Crystal  Symmetry  System  experimental value  Functional  Remark  Cell volume per atom [Å³/atom]
Ca₄Co₄BCSi₂  C2/m  -  -  DFT-r2SCAN  -  17.3
Ca2CdZnSe4  Amm2  -  -  DFT-r2SCAN  -  30.2
Cs₂PdF₃Cl  Amm2  -  -  DFT-PBEsol  -  25.6
Rb2MnF5Br  I4mm  -  -  r²SCAN+rVV10  -  18.5
Sc5AgSe8  F-43m  -  -  PET-MAD-S 1.6 (machine-learned potential)  -  25.4
Cd₃Pt₂Au  P4/mmm  -  -  r²SCAN+SOC  -  17.5
Mg₂SnPbS₂Se₂  Cm  uniaxial strain ∥ [001]: -2%  -  DFT-r2SCAN  -  23.0
Ga₂B₅N₆P  R3m  -  -  DFT-PBEsol  -  8.2
Cs₂GeP₂  Ibam  (100) plane strained biaxially by -1.2%  -  PBEsol+D3  -  31.7
Sr₂CdO₃  Imm2  (001) plane strained biaxially by +2.4%  -  OFR2  -  16.2
PbGeO₄  P4̄2₁m  -  -  r²SCAN+rVV10  -  11.4
PbBi₂TiO₆  R3  -  -  MACE-MPA-0 (machine-learned potential)  -  15.8
ordered Sr₀.₂₅Ca₀.₇₅Te  Cmmm  -  -  vdW-DF-cx  -  32.7
Ba₂ZrGeO₆  Fm3̄m  -  -  rigid-ion Morse (force field)  -  13.2
AgInSn  Amm2  -  -  PET-OMat-S (machine-learned potential)  doubtful: it relaxed to a cell whose proportions differ from the given one's by over 8%  23.9
WC-type NbN  -  (101̄0) plane strained biaxially by -2%  unstrained NbN (P-6m2): volume = 10.44 Å³/atom (diffraction)  mBEEF  -  10.4
tetragonal SiS₂  I4̄2d  uniaxial strain ∥ [110]: +2.25%  unstrained SiS2 (I-42d): volume = 21.34 Å³/atom (diffraction)  AM05  -  22.5
FeCu₂Pt  P4/mmm  -  -  DFT-PBEsol  -  12.5
InBiO2  P63/mmc  -  -  SCAN  -  16.8
ordered InP₀.₆Sb₀.₄  Imm2  -  -  DFT-PBEsol  -  28.7
Ga₃N₂As  P3m1  -  -  DFT-HSE06  -  14.7
wurtzite ZnS  -  -  volume = 19.81 Å³/atom (diffraction)  HISS  -  19.6
ScIn₃Se₆  R3  -  -  DFT-r2SCAN  -  25.5
α′-Ag₃In  -  -  volume = 17.79 Å³/atom (diffraction)  LAK  -  20.5